Simulation summary

| compound | space group | system | theory | remark | total magnetic moment per atom [μ_B/atom] | lab value |
|---|---|---|---|---|---|---|
| CoLa6O12 | #148 | - | PBEsol+SOC | - | 0.16 | - |
| HgMnSr2O2Se2 | #8 | - | r²SCAN+rVV10 | - | 0.00 | - |
| corundum V2O3 | - | -2% equibiaxial strain in (10-10) | PBEsol+SOC | - | 0.43 | - |
| SnCoMn2 | #216 | +2% equibiaxial strain in (111) | optB88-vdW | doubtful: the run may have ended in a false, metastable or unconverged electronic or spin state | 1.93 | unstrained SnCoMn2 (F-43m): saturation moment per atom = 0.745 μB (polycrystal, 5 K, SQUID) |
| MnAl3 | Pm-3m | at 12 GPa | PBEsol | - | 0.44 | - |
| V2HfS4Se2 | #164 | - | rVV10 | - | 0.23 | - |
| Fe3Ge | Pm-3m | - | LDA | - | 1.44 | saturation moment per atom = 1.65 μB (cubic) |
| WNiO4 | #13 | - | AM05 | not the ground state | 0.33 | - |
| CoMo2Ti3 | #123 | - | r2SCAN | - | 0.03 | - |
| In2AlCo4Ge | #47 | +4.5% equibiaxial strain in (001) | optB88-vdW | - | 0.25 | - |
| ZnMn2V | #123 | - | r2SCAN | doubtful | 1.07 | - |
| FePd | I41/amd | +1% biaxial strain in the (001) plane | LDA | - | 1.56 | unstrained Fe0.5Pd0.5 (alloy, Fm-3m): saturation moment per atom = 1.586 μB |
| NiPb2N2 | #69 | - | PBEsol | doubtful: it relaxed to a cell whose proportions differ from the given one's by over 8% | 0.00 | - |
| Cs2CuPbF6 | Fm-3m | on the lattice of Cs2AgPbF6 | r2SCAN | - | 0.10 | - |
| hexagonal Co3N | - | [0001] axis strained by +1.5%, remaining dimensions unchanged | rMGGAC | - | 1.18 | - |
| Al2Fe7 | #164 | +3.6% equibiaxial strain in (0001) | optB88-vdW | - | 1.74 | - |
| magnetite (Fe3O4) | Fd-3m | +1.5% uniaxial strain along [001] | r2SCAN | - | 2.00 | unstrained Fe3O4 (magnetite, Fd-3m): saturation moment per atom = 0.586 μB (0 K) |
| CrBaF6 | #166 | 8 GPa | r²SCAN+rVV10 | - | 0.25 | - |
| GaZn2EuSi | #107 | - | PBEsol | - | 1.37 | - |
| CoPt2W | #65 | - | HISS | - | 0.61 | - |
| Mg2Co3Ga | R-3m | +2% biaxial strain in the (0001) plane | PBEsol+SOC | - | 0.62 | - |
| CoCu2Ba2O2S2 | #139 | 3 GPa | HSE06 | - | 0.30 | - |
| Mg2Ru2O8ClF | Cm | - | PBEsol | - | 0.14 | - |
| CuCdCa4O6 | #12 | - | HSE06 | - | 0.08 | - |
| NiFe5 | P2/m | - | PBEsol | doubtful | 0.54 | - |
| NiCo5 | #123 | - | r2SCAN | - | 1.67 | - |
| Er2O2S | #164 | - | r²SCAN+SOC | - | 1.18 | - |
| MnCuAl2 | P4/mmm | - | r2SCAN | - | 0.70 | - |
| K2NiF4-type VSr2O4 | - | +2.4% biaxial strain in (100), no Poisson relaxation | mBEEF | - | 0.14 | - |
| Au4MnHf | #12 | - | HSE06 | - | 0.77 | - |
| VBaO2H | #123 | - | PBEsol | - | 0.37 | - |
| VAu5 | P2/m | -0.75% biaxial strain in the (001) plane | vdW-DF2 | - | 0.00 | - |